Simulation summary

We ran WC on CrMn2SbO6 (P21/c) (remark: not the ground state) and found that its highest spin moment of any atom is 4.570 μB. When it is measured, the ordered moment is 4.8 μB (for Mn, 2 K, neutron powder diffraction).
We ran PBEsol on a neutral O interstitial in Ba2SrAu6 (P-31m) (27-atom cell, from the pure elements) and found that its E_f is -2.08 eV.